We ran AM05 on Co1 P2 Ru1 Zr1 (I$\bar{4}$m2) and found that its calculated band gap is 0.00 eV.
We ran r2SCAN on V2GaC (R3m) and found that its ΔE$_f$ is -0.60 eV/atom.
When Ti1 Zn1 Zr4 (P4/mmm) is calculated with r2SCAN, the cell length a is 3.141 Å, the unit-cell parameter c is 12.60 Å, the crystal density is 6.385 g cm⁻³ and the avg. NN distance r$_{NN}$ is 2.982 Å.
When BaPdBi2O6 (R3) is calculated with r2SCAN, the ε$_s$ is 19.4.
We ran BEEF-vdW on As1 O6 Ra2 Y1 (Fm$\bar{3}$m) and found that its mean atomic volume is 14.8 Å³/atom.
We ran PBEsol on Ba2 Mo1 O8 W1 (I$\bar{4}$) and found that its isotropic shear modulus μ (Hill approximation) is 25.27 GPa, its VRH-averaged elastic modulus E is 66.88 GPa, its elastic stiffness coefficient c$_{11}$ is 97.62 GPa, its elastic stiffness coefficient c$_{12}$ is 57.58 GPa, its elastic stiffness coefficient c$_{13}$ is 44.59 GPa and its elastic stiffness coefficient c$_{33}$ is 84.05 GPa.
We ran r2SCAN on CsH2P (Cm) (remark: without LO-TO splitting) and found that its maximum zone-center phonon frequency (no LO-TO splitting) is 2281 cm^-1.
When As3 Be1 Cd1 Sb1 Sn2 (Cm) is calculated with r2SCAN, the highest Γ-point phonon frequency of the simulation cell is 475.9 cm^-1 and the mixing enthalpy with respect to I$\bar{4}$2m BeCdSn$_2$As$_4$ and I$\bar{4}$2m BeCdSn$_2$Sb$_4$ is 14.09 meV/atom.
When TaFeIr2 (I-4m2) is calculated with rev-vdW-DF2 (remark: not the ground state), the net spin moment is 0.19 Bohr magnetons per atom.
When Ba1 F2 (P$\bar{6}$2m) is calculated with PBEsol, the lowest zone-center optical phonon frequency (negative if imaginary) is 42.69 cm^-1.
When Al4 As4 Ga1 P1 (I$\bar{4}$m2) is calculated with GFN1-xTB (tight binding), the elastic stiffness coefficient c$_{44}$ is 40.22 GPa, the VRH Poisson's ratio is 0.298, the hardness (Vickers, empirical estimate) is 4.595 GPa, the polycrystalline longitudinal sound velocity is 5.249 km/s, the isotropic aggregate V$_S$ is 2.816 km/s and the θ$_D$^el is 334.1 K.
We ran HSE06 on Ge4 Se4 Sn1 Te1 (R3m) and found that its mean atomic volume is 25.0 Å³/atom.
When zinc-blende GaN (F-43m) (+2% biaxial strain in the (110) plane) is calculated with BEEF-vdW, the mean atomic volume is 12.3 Å³/atom. In the lab, unstrained GaN (P63mc) shows a volume of 11.52 Å³/atom (diffraction).
We ran r2SCAN+D3(BJ) on Pb2 S3 Se3 Ti1 (P3m1) (on the lattice of TiSn2S3Se3) and found that its lowest zone-center optical phonon frequency (negative if imaginary) is 16.94 cm^-1.
When Cd1 Se2 Te3 Zn4 (R3m) (on the lattice of CdZn4S2Te3) is calculated with HSE06, the calculated lowest direct bandgap is 1.654 eV.
We ran PBEsol on Ca2 Cd3 Se4 Te1 (Cm) (+1.5% uniaxial strain along [100]) and found that its lowest zone-center optical phonon frequency (negative if imaginary) is 32.91 cm^-1.
When Ga1 Ta1 V1 (Imma) is calculated with r2SCAN+SOC, the mean density of states in a window of roughly ±0.2 eV centred on E$_F$ is 0.674 states/eV per atom.
When Mo1 Ta5 (P4/mmm) is calculated with r2SCAN, the lowest zone-center optical phonon frequency (negative if imaginary) is 42.60 cm^-1.
We ran SCAN+rVV10 on Cd2Hg2ZnS5 (R3m) (remark: doubtful: it includes the strain energy of another functional's geometry) and found that its ΔE$_f$ is -0.56 eV/atom.
We ran LDA on Ca2 Hf1 O6 Zr1 (C2/m) and found that its ΔE$_f$ is -3.73 eV/atom.
When HfTi3N4 (Pmm2) is calculated with rSCAN, the calculated band gap is 0.00 eV.
When Ag1 Mg4 Zn1 (Cmmm) is calculated with r2SCAN, the crystal density is 3.874 g cm⁻³, the avg. NN distance r$_{NN}$ is 2.830 Å, the length of lattice vector b is 10.89 Å, the unit-cell parameter c is 4.615 Å, the average nearest-neighbor distance around Zn (CN = 12) is 2.975 Å and the average nearest-neighbor distance around Mg (CN = 12) is 3.086 Å.
We ran HSE06 on epsilon-Bi$_2$O$_3$ (Pccn) (+3% biaxial strain in the (100) plane) and found that its mean atomic volume is 19.5 Å³/atom. As measured, unstrained Bi2O3 (Pccn) has a volume of 17.62 Å³/atom (293 K, diffraction).
We ran HSE06 on Al3 In1 Sb4 (P3m1) and found that its calculated band gap is 1.18 eV.